{"formula": "AuAgCu2", "sg": "I4/mmm, No. 139", "xc": "HSE", "calculated band gap E_g [eV]": 0.00}
{"formula": "ordered AgBiSe0.5Te1.5", "sg": "C2/m, No. 12", "xc": "HSE", "calculated band gap E_g [eV]": 0.46}
{"formula": "Pb2MgS2Se", "sg": "I4/mmm, No. 139", "xc": "HSE", "calculated band gap E_g [eV]": 1.59}
{"formula": "SnMo2S5Se", "sg": "Cm", "xc": "r²SCAN", "calculated band gap E_g [eV]": 0.00}
{"formula": "ZrSeS", "sg": "P2/m", "xc": "HSE06+D3(BJ)", "calculated band gap E_g [eV]": 1.16, "measured": "ZrSeS (alloy, P-3m1): band gap 1.32 eV (optical absorption)"}
{"formula": "Ca2IrAgC", "sg": "P4/mmm, No. 123", "xc": "GGA-PBEsol", "calculated band gap E_g [eV]": 0.00}
{"formula": "SrAl4O7", "sg": "C2/c", "xc": "HSE", "calculated band gap E_g [eV]": 5.55, "measured": "SrAl4O7 (C2/c): optical gap 5.11 eV (powder, doped with 15% Dy3+, combustion synthesis, UV absorption)"}
{"formula": "Ag2CaGeCl6", "sg": "R3, No. 146", "xc": "GGA-PBEsol", "calculated band gap E_g [eV]": 2.86}
{"formula": "Ba2GaTaO6", "sg": "P4/mmm, No. 123", "xc": "PBE0-1/3", "calculated band gap E_g [eV]": 4.00}
{"formula": "Mg2AgAlS4", "sg": "I-42m", "xc": "GW (G0W0 from r2SCAN)", "calculated band gap E_g [eV]": 3.97}
{"formula": "MgThI6", "sg": "P-31m, No. 162", "xc": "DD-r2SCANH", "calculated band gap E_g [eV]": 4.39}
{"formula": "ordered PbS0.5Se0.5", "sg": "I4_1/amd, No. 141", "case": "at 3 GPa", "xc": "HSE", "calculated band gap E_g [eV]": 0.59, "measured": "PbS0.5Se0.5 (alloy, Fm-3m) at ambient pressure: band gap 0.33 eV (300 K)"}
{"formula": "AgAl2O3Br", "sg": "Cm, No. 8", "xc": "GGA-PBEsol", "calculated band gap E_g [eV]": 0.67}
{"formula": "ordered In0.4Al0.6N", "sg": "R3m, No. 160", "case": "at 20 GPa", "xc": "GGA-PBEsol", "calculated band gap E_g [eV]": 1.13}
{"formula": "Mg4TaNbN6", "sg": "C2", "xc": "HSE", "calculated band gap E_g [eV]": 2.51}
{"formula": "AlPOTeSe2", "sg": "P1, No. 1", "xc": "DD-r2SCANH", "calculated band gap E_g [eV]": 2.70}